Simulation summary

formula	space group	system	functional	computed electronic band gap [eV]	measured
WCoCuAl	Pmm2	-	r2SCAN	0.00	-
CuNiSeTe	Pmm2	-	LDA	0.00	-
Ruddlesden-Popper Sr₂ZrO₄	-	-	GLLB-SC	6.22	-
CoNiPCl	P3m1	-	revPBE	0.00	-
CdI2-type SnSe₂	-	+1.5% strain applied along the [112̄0] axis	revPBE+D3(BJ)	0.00	unstrained SnSe2 (P-3m1): band gap = 1.21 eV (300 K, piezoreflectance)
ReWS₂Se₂	P6̄m2, #187	-2% strain applied along the [11̄00] axis	PBE+D3(BJ)	0.00	-
Hf4SnPtS12	-	sheet	SCAN	1.66	-
Ta₂W₂Se₅Te₃	P3m1, #156	+1.5% isotropic strain within the (0001) plane	r2SCAN+rVV10	0.00	-